r²SCAN run on Mn4PdNi (space group Amm2) finished: DOS near EF (about ±0.2 eV) = 1.080 states/eV per atom
GGA-PBEsol run on TiCoGe (space group P-62m), at 10 GPa finished: DOS near EF (about ±0.2 eV) = 0.782 states/eV per atom, max. atomic spin moment ms = 0.000 Bohr magnetons
GAM run on NbMo4Co (space group F-43m), on the lattice of NbFe4Co finished: DOS near EF (about ±0.2 eV) = 1.071 states/eV per atom
LDA (VWN) run on CoNiSi2 (space group P21), +5.4% shear strain between [010] and [001] finished: DOS near EF (about ±0.2 eV) = 0.405 states/eV per atom
r²SCAN run on WNi (space group Pmma) finished: DOS near EF (about ±0.2 eV) = 0.702 states/eV per atom, average Fermi velocity = 4.023 10⁵ m/s
LDA run on Sr2CuPd3P4 (space group P-4m2) finished: DOS near EF (about ±0.2 eV) = 0.359 states/eV per atom
SCAN run on AgSn (space group Cmmm) (remark: doubtful) finished: DOS near EF (about ±0.2 eV) = 0.404 states/eV per atom
r²SCAN run on PtRh4 (space group I4/m) finished: DOS near EF (about ±0.2 eV) = 1.385 states/eV per atom, GH = 149.1 GPa, Hill-averaged Young's modulus = 380.0 GPa, elastic stiffness constant C11 = 456.5 GPa, elastic stiffness constant C12 = 180.4 GPa, elastic stiffness constant C13 = 205.4 GPa
GGA-PBEsol run on Hf4Pd (space group I4/mmm) finished: DOS near EF (about ±0.2 eV) = 1.039 states/eV per atom
MS-B86bl run on Ni3Co (space group P63/mmc), -1.2% biaxial strain in the (0001) plane (remark: doubtful: the cells may be in different spin or electronic states, so their differences needn't come from the stated change) finished: DOS near EF (about ±0.2 eV) = 1.194 states/eV per atom, spin polarisation in the vicinity of the Fermi level = -75.31 %, max. atomic spin moment ms = 1.933 Bohr magnetons [experiment: unstrained Ni3Co (alloy, Fm-3m): ordered moment 1.9 μB (for Co, neutron diffuse scattering)]
r²SCAN run on NbPd (space group P4/mmm) (remark: doubtful: two programs disagree under PBEsol) finished: DOS near EF (about ±0.2 eV) = 0.750 states/eV per atom, average Fermi velocity = 5.353 10⁵ m/s
MS1 run on Zr3S3Se2Te (space group P3m1) finished: DOS near EF (about ±0.2 eV) = 0.184 states/eV per atom
MS-B86bl run on Ti3MoAl2 (space group P-3m1), +0.75% uniaxial strain along [0001] (remark: doubtful: the average over energy may be far from the value at the Fermi level itself, and can even change the other way) finished: DOS near EF (about ±0.2 eV) = 0.411 states/eV per atom
r²SCAN run on Ti2Co3Ni2Al3 (space group P4mm), at 4 GPa (remark: doubtful: the cells may be in different spin or electronic states, so their differences needn't come from the stated change) finished: DOS near EF (about ±0.2 eV) = 0.606 states/eV per atom, spin polarisation in the vicinity of the Fermi level = 7.17 %, max. atomic spin moment ms = 1.177 Bohr magnetons
GGA-PBEsol run on CsAgF4 (cesium tetrafluoroargentate(III)) (space group P4/mmm) finished: DOS near EF (about ±0.2 eV) = 0.210 states/eV per atom
MS2 run on Nb2VN3 (space group R32), +0.8% uniaxial strain along [1-100] finished: DOS near EF (about ±0.2 eV) = 0.106 states/eV per atom